Formula	Symmetry	Case	experimental value	Method	Remark	Result
K$_{4}$BePAs	R3m	+1.12% [1$\bar{1}$00]/[0001] shear strain	-	DFT-PBE	-	total energy per atom referenced to zero strain 0.054 meV per atom; shear stress component 0.047 GPa
Fe$_{3}$Co$_{2}$	C2/m	-	-	DFT-PBE	-	smallest first-neighbour distance of cobalt 2.450 angstrom; maximum first-shell Co–neighbour separation r$_{max}$ 2.476 angstrom
Si2N2O	Cmc21	+1% biaxial strain in the (001) plane	unstrained Si2N2O (Cmc21): volume = 11.81 Å³/atom (diffraction)	DFT (LDA)	-	atomic volume 11.9 Å³/atom
Zr$_{2}$AlN	P6$_{3}$/mmc	(0001) biaxial strain, ε = -1%	-	DFT-PBE	-	unit-cell edge length a 3.221 angstrom; lattice parameter c 14.52 angstrom; mass per unit volume 5.687 g/cm³; mean NN distance 2.444 angstrom; smallest first-neighbour distance of nitrogen 2.261 angstrom; maximum first-shell N–neighbour separation r$_{max}$ 2.261 angstrom
Tl$_{2}$SnCl$_{6}$	Fm$\bar{3}$m	-	-	r2SCAN0	-	computed minimum vertical band gap 4.744 eV
Ag$_{2}$ZnSiH$_{8}$	P3m1	-	-	optB88-vdW	doubtful: it includes the strain energy of another functional's geometry	ΔE$_{f}$ 0.38 eV per atom
simple cubic Sb	-	-	a = 3.16 Å (diffraction); Sb (R-3m): density = 6.691 g/cm³ (at STP)	DFT-PBE	-	unit-cell edge length a 3.103 angstrom; mass per unit volume 6.768 g/cm³; mean NN distance 3.103 angstrom
CsSb2Se6	Fd-3m	-	-	DFT-PBE	-	atomic volume 34.9 Å³/atom
ordered Si$_{0.5}$Ge$_{2.5}$N$_{4}$	Pm	-	-	DFT-PBEsol	-	computed bandgap 2.37 eV
anatase-type SnO$_{2}$	-	-	-	PET-OMAD-S (machine-learned potential)	-	minimum optical phonon frequency ω$_{min}$ at the Γ point (imaginary modes negative) 141.8 cm^-1
Pb$_{2}$FeNbO$_{6}$	P4/mmm	(100) biaxial strain, ε = +0.75%	-	PET-OMat-S (machine-learned potential)	-	total energy per atom referenced to zero strain 1.363 meV per atom; average of the two in-plane principal stresses (tension taken as positive) 2.133 GPa
rock-salt GaN	Fm$\bar{3}$m	-	GaN (hexagonal, P63mc): band gap = 3.4 eV	rev-vdW-DF2	doubtful: the gap is so narrow that the bands may be crossed or inverted	computed minimum vertical band gap 2.254 eV
LiCuCl$_{2}$	R$\bar{3}$m	-	-	SevenNet-0 (machine-learned potential)	-	ΔE$_{f}$ -1.08 eV per atom
MnNiSb6	C2/m	-	-	PET-OMat-S (machine-learned potential)	-	minimum optical phonon frequency ω$_{min}$ at the Γ point (imaginary modes negative) 65.39 cm^-1
LaAgOS	P3m1	1.5 GPa	-	DFT-PBEsol	doubtful: the gap is so narrow that the bands may be crossed or inverted	computed bandgap 0.06 eV
KAgSnF$_{6}$	F$\bar{4}$3m	-	-	PET-MAD-S 1.6 (machine-learned potential)	-	minimum optical phonon frequency ω$_{min}$ at the Γ point (imaginary modes negative) -77.28 cm^-1
SnSe	-	sheet, in-plane ε$_{xx}$ = ε$_{yy}$ = +2.4%	-	DFT-r2SCAN	-	total energy per atom referenced to zero strain 6.813 meV per atom; mean normal membrane stress (tension positive) 0.922 N/m
rock-salt ZrN	Fm-3m	+2% biaxial strain in the (001) plane	-	PET-MAD-S 1.6 (machine-learned potential)	-	total energy per atom referenced to zero strain 15.04 meV per atom; average of the two in-plane principal stresses (tension taken as positive) 9.443 GPa
RbCdSb	P4/nmm	(001) biaxial strain, ε = +2.4%	-	DFT-r2SCAN	without LO-TO splitting	top zone-centre optical mode 132 cm^-1
rock-salt ZrP	-	-	-	SevenNet-0 (machine-learned potential)	-	modulus of rigidity (Hill average) 58.54 GPa; Hill-averaged Young's modulus 154.7 GPa; C$_{11}$ 300.2 GPa; C$_{12}$ 65.97 GPa; C$_{44}$ 35.33 GPa; Voigt-Reuss-Hill Poisson ratio ν$_{VRH}$ 0.321
ordered In$_{0.5}$Al$_{0.5}$Sb	P$\bar{4}$m2	(001) biaxial strain, ε = +1%	-	optB86b-vdW	-	computed minimum vertical band gap 0.473 eV
TiNbSi$_{4}$	F222	(100) biaxial strain, ε = +1%	-	DFT-PBEsol	-	unit-cell edge length a 4.761 angstrom; unit-cell parameter b 8.327 angstrom; lattice parameter c 8.670 angstrom; mass per unit volume 4.891 g/cm³; mean NN distance 2.552 angstrom; smallest first-neighbour distance of niobium 2.595 angstrom
NbMnCo$_{3}$Cu$_{3}$	P$\bar{4}$m2	-	-	SevenNet-l3i5 (machine-learned potential)	-	ΔE$_{f}$ 0.04 eV per atom
TlGaSSe	-	sheet	-	DFT-PBE	doubtful	VBM depth below vacuum 6.62 eV
K$_{2}$TiCl$_{4}$Br$_{2}$	Imm2	-	-	DFT-PBEsol	-	ΔE$_{f}$ -1.78 eV per atom
SiO$_{2}$	P6$_{4}$22	(0001) biaxial strain, ε = +0.8%	unstrained SiO2 (phase not stated): band gap = 9.0 eV (300 K)	HSE06@PBE	-	computed bandgap 7.43 eV
rock-salt VN	-	-	density = 6.1 g/cm³ (face-centred cubic), a = 4.14 Å (cF8)	DFT-PBE	-	mass per unit volume 6.189 g/cm³; mean NN distance 2.058 angstrom; unit-cell edge length a 4.115 angstrom; average of the 6 shortest interatomic distances from the V site 2.058 angstrom
antifluorite K2ReBr6	Fm-3m	-	-	TASK	not the ground state	maximum local spin moment 2.542 Bohr magnetons
YReSi	P4/nmm	-	-	DFT-PBEsol	-	ΔE$_{f}$ -0.53 eV per atom
Li$_{4}$RuCo$_{3}$O$_{8}$	R$\bar{3}$m	-	-	DFT-r2SCAN	doubtful: it includes the strain energy of another functional's geometry	ΔE$_{f}$ -1.64 eV per atom
W	Im$\bar{3}$m	-	C44 = 151.4 GPa (bcc, single crystal, 298 K), Poisson's ratio = 0.28 (bcc), longitudinal speed of sound = 5.22 km/s (polycrystal, 295 K), transverse speed of sound = 2870 m/s (bcc), Debye temperature = 384 K (from elastic constants, T to 0 K)	DFT-PBE	-	C$_{44}$ 142.4 GPa; Voigt-Reuss-Hill Poisson ratio ν$_{VRH}$ 0.290; longitudinal wave speed c$_{L}$ in a polycrystal 5.150 km/s; S-wave velocity of the polycrystalline material 2.803 km/s; Debye characteristic temperature from elastic data 368.3 K
ordered Ge$_{1.5}$Si$_{1.5}$N$_{4}$	Pm	+0.5% uniaxial deformation along [100]	-	HSE06@PBE	-	computed minimum vertical band gap 4.650 eV